Formula; Symmetry; System; Functional; Remark; Result; lab value
NaYCr₃O₈; P3m1, No. 156; -; PBE+U; -; "a-axis length 5.844 Å; c-axis lattice parameter 5.269 Å"; -
MgAu2Al; P63/mmc; -3% uniaxial strain along [0001]; r²SCAN; doubtful; total energy per atom referenced to zero strain 8.914 meV per atom; -
SnSiS4; Fmm2; -; PBE; -; effective mass of electrons 0.57 m_0; -
ZrSi₃O₈; P2/m, No. 10; -; rSCAN; doubtful: it includes the strain energy of another functional's geometry; formation energy per atom -2.98 eV per atom; -
InGaN2; Cm; -; PBE; -; direction-averaged hole mass mh (harmonic mean) 0.139 m_0; -
Hf₃Ni₂Si₃; Cmcm, No. 63; +2% (001) biaxial strain; AM05; -; average DOS within approximately ±0.4 eV of the Fermi level 0.485 states/eV per atom; -
Na₂H₂OTe; Pm, No. 6; uniaxial strain ε = -1% along [010]; HSE06@PBE; -; calculated lowest direct bandgap 2.464 eV; -
WN; P6₃mc, No. 186; -; PBEsol; -; "a-axis length 2.886 Å; c-axis lattice parameter 6.412 Å; ρ_calc 14.20 g cm⁻³; mean NN distance 1.990 Å; shortest N–neighbor distance in the first coordination shell 1.990 Å; maximum distance from N to its first-shell neighbors 2.063 Å"; WN (hexagonal, P-6m2): density 15940 kg/m³, or 15.94 g/cm³
InGaS₂; R3m, No. 160; lattice parameters set to InGaSe₂ values; PET-OMAD-S+D3(BJ) (machine-learned potential); -; lowest zone-centre optic mode frequency (negative when imaginary) 53.64 cm⁻¹; -
Mn₄GaAlB₄; Cmmm, No. 65; -; PBEsol; -; formation energy per atom -0.46 eV per atom; -
CoRhAs; P-62m, No. 189; -; LAK; -; net magnetic moment μ 0.58 μB/atom; -
Hf2ZrS2Se4; -; sheet, -2% biaxial strain in its plane; PBE; -; ionization potential 5.52 eV; -
Eu₄Sc₇Ru₄; Fm-3m, No. 225; -; PBE+U; -; average volume per atom 22.6 Å^3/atom; -
Fe₂PtPd₃Ni₂; Amm2, No. 38; uniaxial strain ε = +3.6% along [010]; PBEsol; -; average volume per atom 13.1 Å^3/atom; -
CoAlNi₂; R3m, No. 160; -; PET-OMat-S (machine-learned potential); -; incompressibility 163 GPa; -
rocksalt AgF; -; -; PBEsol; -; average vF 2.171 10⁵ m/s; -
HfZr2NbO8; P-4m2; -; SevenNet-0 (machine-learned potential); -; C44 2.01 GPa; -
Pd₂GeBi; Cm, No. 8; -; PBE; -; average volume per atom 19.5 Å^3/atom; -
beta-Si₃N₄; -; P63/m starting geometry; non-SCC DFTB (tight binding); -; average volume per atom 10.5 Å^3/atom; volume 10.39 Å³/atom (200 K, diffraction)
GeTaNbO₆; P4₂nm, No. 102; -; PBEsol; -; formation energy per atom -2.41 eV per atom; -
hexagonal Ni₃N; -; -; AM05; -; average DOS within approximately ±0.2 eV of the Fermi level 0.598 states/eV per atom; -
GeSe₂; Fdd2, No. 43; -; HSE06@PBE; -; calculated band gap 2.24 eV; GeSe2 (amorphous): optical gap 2.2 eV (optical absorption)
AgCu3Ni2Sn2; Pm; +1% biaxial strain in the (001) plane; PBEsol; -; "a-axis length 5.408 Å; unit-cell parameter b 4.365 Å; c-axis lattice parameter 5.442 Å; ρ_calc 9.586 g cm⁻³; mean NN distance 2.597 Å; shortest Ni–neighbor distance in the first coordination shell 2.610 Å"; -
InScO₃; P3m1, No. 156; +1.2% (11-20) biaxial strain; PBEsol; -; "total energy per atom referenced to zero strain 1.916 meV per atom; average in-plane stress (tensile positive) 2.338 GPa"; -
h-BN; P6₃/mmc, No. 194; uniaxial [0001] strain of +3%, laterally clamped; HSE06; -; calculated lowest direct bandgap 4.997 eV; BN (hexagonal (layered), P63/mmc): smallest direct gap 6.42 eV (film, 300 K, photocurrent excitation spectroscopy)
LiAuSb; P-43m, No. 215; -; PBEsol; -; average volume per atom 21.7 Å^3/atom; -
SrPbTi2O6; P4/mmm; -; PBEsol; -; "G_Hill 107.9 GPa; modulus of elasticity (Hill average) 271.8 GPa; C11 333.7 GPa; C12 115.2 GPa; C13 115.9 GPa"; -
Ga₃AsSb₂; P3m1, No. 156; uniaxial [1-100] strain of +3.6%, laterally clamped; PET-MAD-S 1.6 (machine-learned potential); -; "total energy per atom referenced to zero strain 10.54 meV per atom; stress along the uniaxial loading direction (positive for tension) 3.412 GPa"; -
Ca₂MnVO₆; P4/mmm, No. 123; -; PET-OMat-S (machine-learned potential); -; average volume per atom 11.3 Å^3/atom; -
Na5Cd2As3; I4/mmm; -; LDA; -; formation energy per atom -0.37 eV per atom; -
CaPd₂Ge₂; I4/mmm, No. 139; -; AM05; -; average volume per atom 18.6 Å^3/atom; -
Cu₄TiS₄; I-42m, No. 121; at p = 10 GPa; LDA; -; average volume per atom 15.0 Å^3/atom; -